First-principles data

Compound; Space group; System; Functional; V/N [Å³/atom]; lab value
Zn3CdSb8; P1; -; hybrid DFT (HSE06); 32.6; -
L10 VIr; P4/mmm; -; revTPSS; 13.5; volume 13.79 Å³/atom (diffraction)
Zr₆CuAg; Pm-3, cubic; -; EAM (force field); 21.2; -
Mg2LaPt2; I4/mmm; -; PET-OMat-S (machine-learned potential); 21.5; -
Sr₂Ga₂Al₂TeS₇; Cm, monoclinic; -; DFT (r2SCAN); 25.0; -
Cd₂Zn₃S₃Se₂; R3m, rhombohedral; -; DFT (r2SCAN); 23.1; -
TiMoN; P4/nmm, tetragonal; -; MS-B86bl; 11.9; -
BaYZn2Ge2; P-3m1; -; MACE-MPA-0 (machine-learned potential); 23.8; -
MnHgSe₂; R-3m, rhombohedral; -; optPBE-vdW; 24.8; -
NbRhCo4; F-43m; -; DFT (r2SCAN); 12.4; -
Zr₂AlC; C2/m, monoclinic; -; BEEF-vdW; 17.3; -
GaVO4; C2/m; -; DFT (PBEsol); 11.3; -
CsAgMgTe₂; I-4m2, tetragonal; +3% uniaxial strain parallel to [100]; DFT (PBEsol); 32.7; -
Ti3Pt4; I4/mmm; -; DFT (r2SCAN); 15.9; -
B₂AsSb; P-4m2, tetragonal; -0.75% uniaxial strain parallel to [001]; PBEsol+D3; 15.7; -
SrHgSn; P6₃mc, hexagonal; +1% uniaxial strain parallel to [0001]; rev-vdW-DF2; 30.2; -
Ti₂NiH₂; I4/mmm, tetragonal; -; PET-OMat-S (machine-learned potential); 9.7; -
MgZnSi₂Sb₃P; P1, triclinic; -; hybrid DFT (HSE06); 26.3; -
ScGa2Al2N5; R3m; -0.5% biaxial strain in the (0001) plane; DFT (PBEsol); 11.5; -
magnesium metasilicate post-perovskite; Cmcm, orthorhombic; -2% uniaxial strain parallel to [010]; rigid-ion Morse (force field); 8.6; unstrained MgSiO3 (Pbca): volume 10.41 Å³/atom (diffraction)
YScInN₃; I4mm, tetragonal; (001)-plane biaxial strain: -0.8%; DFT (PBEsol); 12.6; -
antimony pentoxide (Sb₂O₅); Fdd2, orthorhombic; -; DFT (r2SCAN); 14.4; Sb2O5 (C2/c): volume 11.37 Å³/atom (diffraction)
MnP-type PtGe; Pnma; +3% biaxial strain in the (001) plane; hybrid DFT (HSE06); 16.7; unstrained PtGe (Pnma): volume 16.08 Å³/atom (diffraction)
HfTiSi; P4/nmm, tetragonal; +1.6% uniaxial strain parallel to [110]; TM; 17.0; -
LaBi₂O₄I; P4/mmm, tetragonal; -; DFT (PBEsol); 19.0; volume 19.32 Å³/atom (diffraction)
Ba₂TlSbO₆; I4/m, tetragonal; -; hybrid DFT (HSE06); 14.8; -
AgNi₂VS₄; P-42m, tetragonal; +1.2% uniaxial strain parallel to [110]; r2SCAN+rVV10; 20.2; -
Zr4CN3; R-3m; -; DFT (r2SCAN); 12.3; -
Pd₃Ga₂B; Pmm2, orthorhombic; -; DFT (PBEsol); 13.6; -
WCuAl; Fmmm, orthorhombic; -; optPBE-vdW; 14.7; -
tellurium (Te); P3₂21, trigonal; -; HSE06+D3; 38.4; -
V₅Cr; P4/mmm, tetragonal; -; DFT (r2SCAN); 12.9; -